Compound & Symmetry & System & Functional & Volume [Å^3/atom] & expt. \\
\hline
BiScO$_3$ & R3m & - & PET-OMat-S (machine-learned potential) & 15.1 & BiScO3 (C2): volume 13.73 Å³/atom (diffraction) \\
Sn$_3$GeSe$_4$ & Pm & +1% (001) biaxial strain & rev-vdW-DF2 & 26.7 & - \\
Tl$_2$SnGeCl$_6$ & P4/mmm & - & PET-MAD-S 1.6 (machine-learned potential) & 30.6 & - \\
Ba2LaLi3O7 & Pmmm & - & vdW-DF2 & 14.9 & - \\